Calculated properties

According to HSE06, Hg6 S1 Se2 Te3 (P3m1, no. 156) has a calculated energy band gap of 0.0 eV.

At the MACE-MPA-0 (machine-learned potential) level, LaLuCu2O2Te2 (P4mm) shows a c44 of 3.61 GPa and a Poisson's ratio ν_H in the Hill approximation of 0.395.

According to PBEsol, Ge1 Mg2 Sb4 Si1 (I-4, no. 82) (remark: doubtful) has an ε_s of 16.

At the r2SCAN+D3(BJ) level, Au2 Sn1 Te3 (Cmc2_1, no. 36) (remark: doubtful: the cells may differ in a second way, such as a distortion that only some of them made, so their differences needn't come from the stated change) shows a volume per atom of 32 Å³/atom.

According to PBEsol, Ge4 S1 Se1 Te2 (R3m, no. 160) ((0001) in-plane biaxial strain of -1.5%, no out-of-plane cell relaxation) has a calculated energy band gap of 0.2 eV.

According to PET-MAD-S 1.6 (machine-learned potential), Mg1 Se5 Zn4 (I-4m2, no. 119) (biaxially strained by -4.5% in the (001) plane) has a volume per atom of 22 Å³/atom.

According to mBEEF, PdNiAgSn (I-4m2) has a DOS within ~0.2 eV of E_F of 0.458 states/eV per atom and an average Fermi velocity of 7.800 10⁵ m/s.

According to r2SCAN, Al4 As3 Ga1 N2 (R3m, no. 160) (biaxially strained by +0.75% in the (0001) plane) (remark: without LO-TO splitting) has a maximum zone-center phonon frequency (no LO-TO splitting) of 717 1/cm.

At the r2SCAN level, marcasite-type RuSb2 (Pnnm, no. 58) shows a bulk modulus B of 127 GPa.

According to r2SCAN, Ni1 Ru1 Y4 (I422, no. 97) has a DOS within ~0.4 eV of E_F of 1.052 states/eV per atom and a highest Γ-point phonon frequency of the simulation cell of 180.5 1/cm.

According to r2SCAN+D3(BJ), LaCuAs (P63/mmc) has a DOS within ~0.2 eV of E_F of 0.712 states/eV per atom.

At the HISS level, Au2 Ba1 P4 (Fddd, no. 70) (biaxially strained by +2% in the (010) plane) shows a volume per atom of 24 Å³/atom. Experiment gives unstrained Au2 Ba1 P4 (Fddd) a volume of 22.54 Å³/atom (293 K, diffraction).